* LaSi2TaO8 (100) (space group I-4m2), 10.3 Å thick layer: HSE06@PBE theoretical band-gap energy 4.94 eV
* Pb2SnHfO6 (space group P4mm): B3LYP theoretical band-gap energy 4.01 eV
* Si7C (space group P-43m): WC theoretical band-gap energy 0.00 eV
* 2H-elemental silicon (11-20), 7.7 Å layer with hydrogen surface passivation: HSE06@PBE theoretical band-gap energy 2.33 eV; vs experimental value: bulk Si (4-layer polytype, P63/mmc): band gap 1.2 eV (optical transmission)
* Al2NP (11-20) (space group P3m1), 6.9 Å thick layer: HSE06 theoretical band-gap energy 2.48 eV
* ordered Rb0.5K0.5Sn4P3O12 (space group R3): revPBE+D3(BJ) theoretical band-gap energy 3.86 eV
* graphite (C) (space group P63/mmc), sheet, 1 layer: HSEsol theoretical band-gap energy 0.00 eV; vs experimental value: C (P63/mmc): band gap 0.0 eV (film, 1 layer, electrical transport in field-effect transistors)
* AlN (space group Fm-3m): HSE06 theoretical band-gap energy 6.07 eV; vs experimental value: AlN (P63mc): band gap 6.1 eV (direct)
* Sb2SeSTe (space group Pm): PBE+D3(BJ) theoretical band-gap energy 0.32 eV
* antimony tritelluride (space group R-3m), isolated sheet, 3 monolayers: HSE06 theoretical band-gap energy 0.42 eV; vs experimental value: bulk Sb2Te3 (layered quintuple-layer structure, R-3m): band gap 0.2 eV (scanning tunneling spectroscopy)
* lutetium orthoniobate (space group P2_1): PBE theoretical band-gap energy 2.80 eV
* Cu2O (space group Pn-3m), (111) surface, 9.8 Å film: LDA+U theoretical band-gap energy 0.84 eV; vs experimental value: bulk Cu2O (cuprite, Pn-3m): band gap 2.1 eV
* antifluorite potassium chloroplatinate (110) (space group Fm-3m), 10.3 Å thick layer: BLYP theoretical band-gap energy 1.79 eV
* Cs2FI (space group P4/mbm): GW (G0W0 from PBE) theoretical band-gap energy 5.33 eV
* SnGeSb4Te8 (space group C2/m): HSE06@PBE (remark: doubtful: the step to a band edge, which was taken from another method's bands, may not hold here) theoretical band-gap energy 0.29 eV
* YGaN2 (space group P3m1): HSE06@PBE theoretical band-gap energy 2.01 eV
* CsScCl3 (space group Pm-3m): PBE theoretical band-gap energy 0.00 eV
* In3AlGa2Zn3O12 (space group Cm): PBE0@PBE theoretical band-gap energy 3.91 eV
* cadmium(II) chloride (space group R-3m), isolated sheet, 2 monolayers: PBE+D3(BJ) theoretical band-gap energy 3.72 eV; vs experimental value: bulk CdCl2 (R-3m): band gap 6.4 eV (single crystal, near-normal-incidence reflectance)
* PdNi, (110) slab, approximately 9 Å thick, {100} in cubic notation, with platinum replacing the outermost palladium: WC theoretical band-gap energy 0.00 eV
* InSe (space group Pnnm), (001) surface, 10.3 Å film: HSE06@PBE (remark: doubtful) theoretical band-gap energy 1.18 eV; vs experimental value: bulk InSe (phase not stated): band gap 1.2 eV (approximate)
* hexagonal Gd2O3 (space group P-3m1), (0001) surface, 17.9 Å film: PBE theoretical band-gap energy 2.95 eV; vs experimental value: bulk Gd2O3 (Ia-3): band gap 5.5 eV
* HfSiC2 (11-20) (space group R3m), 8.3 Å thick layer: HSE06@PBE theoretical band-gap energy 1.42 eV
* In5AlAs4P2 (space group Pmm2): r²SCAN theoretical band-gap energy 0.68 eV